| crystal | symmetry | system | theory | result | observed |
|---|---|---|---|---|---|
| NiIr5Cu4 | P4/n | - | PBE | calculated band gap 0.00 eV | - |
| GeNBr | Cm | - | r²SCAN+rVV10 | volume 22.2 Å³ per atom | - |
| KRhO2 | R-3m | - | r²SCAN+rVV10 | formation energy -1.34 eV per atom | - |
| BaAgTiRuO6 | Pmm2 | - | r2SCAN | density 6.72 g/cm³; energy above competing phases 83 meV/atom; cohesive energy 5.34 eV/atom | - |
| Al₃PS₃ | Pmn2₁, no. 31 | - | HSE06 | calculated least direct gap 2.63 eV | - |
| BiNbO₄ | Cmc2₁, no. 36 | - | r2SCAN | volume 13.9 Å³ per atom | BiNbO4 (P-1): volume = 13.55 Å³/atom (diffraction) |
| Cr3Si-type Mo₃Sn | - | - | PBE | bulk modulus 216 GPa | - |
| TlYSnS3 | P3m1 | - | r2SCAN | density 5.36 g/cm³; energy above competing phases 47 meV/atom; cohesive energy 4.32 eV/atom | - |
| WTeSe | Cm | - | r²SCAN+rVV10 | volume 23.6 Å³ per atom | - |
| Ag₃VO₄ | P1, no. 1 | NSP calculation | r2SCAN | volume 15.1 Å³ per atom | Ag3VO4 (C2/c): volume = 14.58 Å³/atom (100 K, diffraction) |
| Sm₂Zn₇ | Cmcm, no. 63 | - | PBE | density 7.57 g/cm³; energy above competing phases 34 meV/atom; states at Fermi level 0.38 per eV per atom | - |
| TbPt₃Ge₄ | R-3m, no. 166 | - | r2SCAN | volume 18.7 Å³ per atom | - |
| K3NaSn2O6 | C2/m | - | r²SCANh | volume 14.0 Å³ per atom | - |
| LuO(OH) | Pnma | - | HSE06 | calculated least direct gap 6.62 eV; density 9.21 g/cm³ | - |
| KCu₂ZnH₅ | I4/mcm, no. 140 | - | r2SCAN | net magnetic moment 0.00 μB per atom | - |
| Zr₃FeCo₄ | Im-3m, no. 229 | - | r2SCAN | formation energy -0.18 eV per atom | - |
| TiFeBC | Cmcm | - | r2SCAN | largest atomic moment 2.05 μB; magnetisation 0.00 T; size of the spin polarisation at Fermi level 0.0 %; lead of parallel spins over the best other order -39 meV per magnetic atom | - |
| ScTaPd₂Sn₂ | I-42d, no. 122 | - | HSE06 | calculated band gap 0.85 eV | - |
| Co₂CrTaO₆ | R3, no. 146 | - | r²SCAN+U | density 6.98 g/cm³; energy above competing phases 34 meV/atom | - |
| Ba₂CaMoO₆ | I4/m, no. 87 | - | HSE06 | calculated band gap 3.62 eV | - |
| AgNb₂Se₄ | P3m1, no. 156 | - | vdW-DF-cx | formation energy -0.71 eV per atom | - |
| CoBC4N4 | C2/c | - | DD-r²SCANH | calculated band gap 0.94 eV | - |
| orthorhombic Ca2Si | Pnma | - | PBEsol | net magnetic moment 0.00 μB per atom | - |
| Rb₂LiYF₆ | Fm-3m, no. 225 | - | PBE | formation energy -3.33 eV per atom | - |
| Li₂PdF₅ | Cc, no. 9 | - | r2SCAN | volume 13.3 Å³ per atom | - |
| Si₄P₃H₇ | P31m, no. 157 | - | r2SCAN | volume 22.6 Å³ per atom | - |
| LiAg₂Ge | Fm-3m, no. 225 | - | PBE | volume 16.6 Å³ per atom | volume = 15.82 Å³/atom (diffraction) |
| Li₄Ni₃MnO₈ | R-3m, no. 166 | - | r2SCAN | formation energy -1.75 eV per atom | - |
| BeB₂S₄ | P-42m, no. 111 | - | HSEsol | calculated least direct gap 2.57 eV; density 2.79 g/cm³; energy above competing phases 62 meV/atom | - |
| MnP-type RhSb | - | NSP calculation | r2SCAN | shear modulus 64 GPa; Young's modulus 167 GPa | - |
| Na5MgSiAs | Pmma | - | PBE | density 2.02 g/cm³; energy above competing phases 28 meV/atom; cohesive energy 2.02 eV/atom; states at Fermi level 0.00 per eV per atom | - |
| KMnCrF6 | P4/nmm | - | PBE | volume 14.9 Å³ per atom | - |